Calculated properties

In experiments on BaSi2 (Pnma), the formation enthalpy is -36.6 kcal/mol (298 K). With DFT-PBEsol, we obtain for the barium silicide BaSi<sub>2</sub> [No. 212] an E<sub>form</sub> of -0.4 eV/atom.
With MS1, we obtain for HfMoSi<sub>4</sub>C<sub>6</sub> [No. 25] an E<sub>form</sub> of 0.0 eV/atom.
With r2SCAN+D3(BJ), we obtain for SiSSe [C2/m] (at 4 GPa) a lowest optical-branch frequency at the BZ center (negative for an imaginary mode) of 97.38 1/cm.
With DFT (r2SCAN), we obtain for Rb2SnH6 [P-3m1] (on the lattice of K2SnH6) a mean NN distance of 2.077 Å and a mean distance between the rubidium site and the 12 closest atoms of 2.872 Å.
With PET-OMat-S+D3(BJ) (machine-learned potential), we obtain for Ca3Mg2Cu2As4 [P-3m1] an elastic stiffness coefficient c<sub>44</sub> of 44.40 GPa, a Poisson's ratio (Voigt–Reuss–Hill average) of 0.220, a polycrystalline P-wave velocity of 5.272 km/s, a polycrystalline transverse sound velocity of 3.160 km/s and an elastic-constant Debye temperature T<sub>D</sub> of 379.9 K.
With DFT (r2SCAN), we obtain for the Cd-Sn compound Cd<sub>7</sub>Sn<sub>3</sub> [No. 12] a V/N of 24 A^3/atom.
Calculations on the zirconium nitride ZrN [No. 189] (+2.4% (0001) biaxial strain, out-of-plane dimension fixed) with DFT (LDA) yield a density of states within about 0.2 eV of the Fermi energy of 0.707 states/eV per atom.
With DFT-PBEsol, we obtain for HgBeZn₂S₂Se₂ [#3] (+4.5% [001]/[010] shear strain) (remark: without LO-TO splitting) an ω<sub>max</sub>(Γ) of 485 1/cm.
In experiments on unstrained ScCuO2 (3-layer polytype, R-3m), the optical gap is 3.88 eV (powder, UV-vis absorption spectra). With DD-r2SCANH, we obtain for 2H-ScCuO<sub>2</sub> [No. 194] (+2% uniaxial deformation along [0001], cell otherwise fixed) a calculated lowest direct band-gap energy E<sub>dir</sub> of 4.157 eV.
With DFT (LDA), we obtain for the yttrium hafnium platinum germanide YHfPt<sub>4</sub>Ge<sub>2</sub> [No. 187] a density of states within about 0.2 eV of the Fermi energy of 0.191 states/eV per atom.
Calculations on Ga<sub>3</sub>B<sub>4</sub>P<sub>7</sub> [No. 119] with DFT (r2SCAN) yield a calculated energy gap of 0.6 eV.
Calculations on the Ti-Ag compound TiAg [No. 51] with MACE-MPA-0 (machine-learned potential) (remark: without LO-TO splitting) yield an ω<sub>max</sub>(Γ) of 191 1/cm.
With DFT-PBEsol, we obtain for the cadmium mercury zinc selenide CdHgZn<sub>2</sub>Se<sub>4</sub> [No. 156] a lowest optical-branch frequency at the BZ center (negative for an imaginary mode) of 20.41 1/cm.
With WC, we obtain for the calcium palladium oxide Ca<sub>2</sub>PdO<sub>4</sub> [No. 65] a V/N of 14 A^3/atom.
Calculations on the Y-Zr-Ir-Al compound YZrIr<sub>2</sub>Al [No. 119] (+2.4% strain applied along the [001] axis) with HSEsol+SOC yield a V/N of 19 A^3/atom.
Calculations on the Ba-Al-Au-Ga compound BaAlAuGa<sub>2</sub> [No. 44] with PET-OMat-S (machine-learned potential) yield a bulk modulus B<sub>0</sub> of 52 GPa.